First-principles data

intermetallic SrCa2MgSn2 (space group Pmn21, orthorhombic) by DFT (PBE) -> volume per atom 33.6 Å³/atom
elpasolite Cs2LiYCl6 (space group Fm-3m) by DFT (PBEsol) -> volume per atom 27.8 Å³/atom [measured: volume = 28.82 Å³/atom (diffraction)]
KScHf2O6 (space group Amm2), at 7.5 GPa by DFT (PBE) -> volume per atom 13.3 Å³/atom
neodymium iron carbide (NdFe12C6) (space group R-3m, rhombohedral) by DFT (PBE) -> volume per atom 9.5 Å³/atom